First-principles data

rhombohedral Bi2FeInO6 in R3 | MACE-MPA-0 (machine-learned potential) | volume: 14.1 Å³/atom
cubic CoFe2O4 in Fd-3m, under biaxial strain of -2% in the (001) plane | rigid-ion Morse (force field) | volume: 10.1 Å³/atom
fluorite-type O2Si | PBE+D3 | volume: 8.1 Å³/atom [experimental value: O2Si (P3221): volume 12.57 Å³/atom (diffraction)]
hexagonal MoSe8W3 in P-6m2 | rVV10 | volume: 21.4 Å³/atom
orthorhombic Fe3Mn2 in Fmmm, +2.4% uniaxial strain parallel to [010] | PBEsol | volume: 10.8 Å³/atom
rhombohedral CGa4 in R-3m | r2SCAN | volume: 15.4 Å³/atom
trigonal CdHgSe2 in P3m1 | MACE-MPA-0 (machine-learned potential) | volume: 30.7 Å³/atom
tetragonal CuNaSe in P4/nmm, under biaxial strain of +2.4% in the (110) plane | PBE | volume: 19.9 Å³/atom [experimental value: unstrained CuNaSe (P4/nmm): volume 19.11 Å³/atom (diffraction)]
hexagonal BaHgPbSe3 in P-6, P = 8 GPa | PBE+rVV10L | volume: 28.3 Å³/atom
tetragonal S4SeZn5 in I-4m2, under biaxial strain of -1.2% in the (001) plane | PBEsol | volume: 19.6 Å³/atom
NbRu4MoC6 in P-6m2 | PBE | volume: 10.2 Å³/atom
Ge8S3Se5 in C2/m, at 1 GPa | r2SCAN | volume: 20.8 Å³/atom
orthorhombic Ag3Bi2Cu3 in Pmm2, under biaxial strain of +1.5% in the (001) plane | PET-MAD-S 1.6 (machine-learned potential) | volume: 18.6 Å³/atom
monoclinic GePd2Si in P21/m, +0.75% uniaxial strain parallel to [010] | PET-OMat-S (machine-learned potential) | volume: 15.9 Å³/atom
CdPtF6 in R-3 | PBE | volume: 15.0 Å³/atom [experimental value: volume 13.82 Å³/atom (diffraction)]
orthorhombic O2Sn in C2221 | SevenNet-0 (machine-learned potential) | volume: 23.7 Å³/atom [experimental value: O2Sn (P42/mnm): volume 11.91 Å³/atom (diffraction)]